[DFT-PBE] Ga3Al4As7 (R3m), R3m order with 29% unlike pairs: cell parameter a = 4.059 Å, lattice parameter c = 69.54 Å, density = 4.225 g/cc, mean nearest-neighbour distance = 2.483 Å
[DFT-PBE] TeMoO6 (Pmm2), at 3 GPa: cell parameter a = 3.786 Å, lattice parameter b = 7.561 Å, lattice parameter c = 3.856 Å, density = 4.808 g/cc, mean nearest-neighbour distance = 1.856 Å, shortest Te–neighbor distance in the first coordination shell = 1.893 Å
[DFT-PBE] InGa3N4 (Pm): cell parameter a = 5.384 Å, lattice parameter b = 3.301 Å, lattice parameter c = 5.754 Å, density = 6.172 g/cc, mean nearest-neighbour distance = 1.986 Å, lattice parameter β (conventional cell) = 90.09 degrees
[DFT-PBE] V6Ni16P7 (Fm-3m): cell parameter a = 10.94 Å
[DFT-PBE] CoIr (P4/nmm), P4/nmm order with 17% unlike pairs: cell parameter a = 2.700 Å, lattice parameter c = 14.09 Å, density = 16.25 g/cc, mean nearest-neighbour distance = 2.558 Å
[DFT-PBEsol] Ca3Mg3Gd2 (R-3m), -1.2% biaxial strain in the (0001) plane: cell parameter a = 5.524 Å, lattice parameter c = 27.57 Å, density = 3.471 g/cc, mean nearest-neighbour distance = 3.234 Å, shortest Ca–neighbor distance in the first coordination shell = 3.348 Å, maximum distance from Ca to its first-shell neighbors = 3.797 Å
[DFT (LDA)] ZrSnSe4, 2D slab: cell parameter a = 3.680 Å, lattice parameter b = 6.636 Å, mean nearest-neighbour distance = 2.663 Å, height difference Δz between the highest and lowest atoms = 3.177 Å
[PBE+D3(BJ)] α-Bi2SeO5 (Aem2), +0.8% biaxial strain in the (001) plane: cell parameter a = 11.48 Å, lattice parameter b = 16.55 Å, lattice parameter c = 5.501 Å, density = 7.334 g/cc, mean nearest-neighbour distance = 1.954 Å, shortest Se–neighbor distance in the first coordination shell = 1.711 Å; vs experimental value: Bi2SeO5 (Aem2): a = 11.425, b = 16.244, c = 5.487 Å (293 K, diffraction, on the paper's own axes)
[DFT-PBE] Mn6PtNi5 (P2/m), -2.4% biaxial strain in the (010) plane: cell parameter a = 6.639 Å, lattice parameter b = 3.022 Å, lattice parameter c = 8.263 Å, density = 8.802 g/cc, mean nearest-neighbour distance = 2.523 Å, shortest Pt–neighbor distance in the first coordination shell = 2.632 Å
[DFT (LDA)] Sc2S2Se (I-4m2), at 6 GPa: cell parameter a = 3.664 Å, lattice parameter c = 15.81 Å, density = 3.644 g/cc, mean nearest-neighbour distance = 2.426 Å, shortest Se–neighbor distance in the first coordination shell = 2.591 Å, maximum distance from Se to its first-shell neighbors = 2.591 Å
[DFT-PBEsol] Hf5SnN6 (C2/m), +2.4% biaxial strain in the (010) plane: cell parameter a = 5.765 Å, lattice parameter b = 9.515 Å, lattice parameter c = 5.769 Å, density = 12.18 g/cc, mean nearest-neighbour distance = 2.237 Å, shortest Hf–neighbor distance in the first coordination shell = 2.193 Å
[DFT-PBE] HfZrO4 (P-4m2): cell parameter a = 3.608 Å, lattice parameter c = 5.247 Å, density = 8.113 g/cc, mean nearest-neighbour distance = 2.077 Å, shortest O–neighbor distance in the first coordination shell = 2.076 Å, maximum distance from O to its first-shell neighbors = 2.077 Å
[DFT-PBE] beta-cristobalite silica (I-42d): cell parameter a = 5.042 Å, lattice parameter c = 7.383 Å, density = 2.127 g/cc, mean nearest-neighbour distance = 1.626 Å, shortest Si–neighbor distance in the first coordination shell = 1.626 Å, maximum distance from Si to its first-shell neighbors = 1.626 Å; vs experimental value: a = 5.07, c = 7.17 Å (β-cristobalite); SiO2 (phase not stated): density = 2.65 g/cm³ (crystalline)
[DFT-r2SCAN] BaSrZr2O6 (P4/mmm), at 4.5 GPa: cell parameter a = 5.860 Å, lattice parameter c = 4.141 Å, density = 5.879 g/cc, mean nearest-neighbour distance = 2.241 Å
[DFT-PBEsol] In4Ga3AlN8 (P-4), +2% biaxial strain in the (001) plane: cell parameter a = 4.823 Å, lattice parameter c = 9.171 Å, density = 6.284 g/cc, mean nearest-neighbour distance = 2.002 Å, shortest In–neighbor distance in the first coordination shell = 2.146 Å, maximum distance from In to its first-shell neighbors = 2.163 Å
[DFT-PBEsol] Mn2FePtNi4 (Pmm2), +1.5% biaxial strain in the (010) plane: cell parameter a = 3.628 Å, lattice parameter b = 3.518 Å, lattice parameter c = 7.263 Å, density = 10.67 g/cc, mean nearest-neighbour distance = 2.489 Å, shortest Fe–neighbor distance in the first coordination shell = 2.464 Å
[DFT (LDA)] In2TeS (Ama2), at 4 GPa: cell parameter a = 6.602 Å, lattice parameter b = 10.82 Å, lattice parameter c = 10.76 Å, density = 6.729 g/cc, mean nearest-neighbour distance = 2.717 Å, shortest In–neighbor distance in the first coordination shell = 2.475 Å
[DFT-PBE] MgPt (P213): cell parameter a = 5.089 Å, density = 11.06 g/cc, mean nearest-neighbour distance = 2.672 Å, shortest Pt–neighbor distance in the first coordination shell = 2.672 Å, maximum distance from Pt to its first-shell neighbors = 2.773 Å; vs experimental value: a = 4.863 Å (FeSi type (B20))
[DFT-PBE] TiSiC2 (P3m1), at 3 GPa: cell parameter a = 3.183 Å, lattice parameter c = 10.60 Å, density = 3.569 g/cc, mean nearest-neighbour distance = 1.937 Å, shortest C–neighbor distance in the first coordination shell = 1.889 Å, maximum distance from C to its first-shell neighbors = 2.081 Å
[DFT-PBEsol] Sn2GeSiO8 (Cmmm), -0.5% biaxial strain in the (010) plane: cell parameter a = 6.330 Å, lattice parameter b = 6.499 Å, lattice parameter c = 5.991 Å, density = 6.281 g/cc, mean nearest-neighbour distance = 1.857 Å, shortest O–neighbor distance in the first coordination shell = 1.777 Å
[DFT-PBEsol] Ga8PAs6Sb (Pmm2), -2% biaxial strain in the (001) plane: cell parameter a = 7.896 Å, lattice parameter b = 7.900 Å, lattice parameter c = 5.771 Å, density = 5.351 g/cc, mean nearest-neighbour distance = 2.419 Å, shortest Ga–neighbor distance in the first coordination shell = 2.358 Å
[DFT-PBE] 8H-silicon carbide, +1.6% uniaxial strain along [1-100]: cell parameter a = 3.130 Å, lattice parameter c = 20.22 Å, density = 3.135 g/cc, mean nearest-neighbour distance = 1.899 Å, shortest C–neighbor distance in the first coordination shell = 1.899 Å, maximum distance from C to its first-shell neighbors = 1.914 Å; vs experimental value: unstrained SiC (8H, P63mc): a = 3.078, c = 20.108 Å; unstrained SiC (mixed 4H and 6H, P63mc): density = 3.21 g/cm³ (ceramic, sintered with 1.5 wt% C added, about 0.6 wt% O in powder)
[DFT-PBEsol] NaLiCu2O2 (Immm): cell parameter a = 4.476 Å, lattice parameter b = 8.233 Å, lattice parameter c = 8.656 Å, density = 3.936 g/cc, mean nearest-neighbour distance = 1.916 Å
[PBE+U] Pb2CrGaO5 (Ima2): cell parameter a = 15.00 Å, lattice parameter b = 5.928 Å, lattice parameter c = 5.747 Å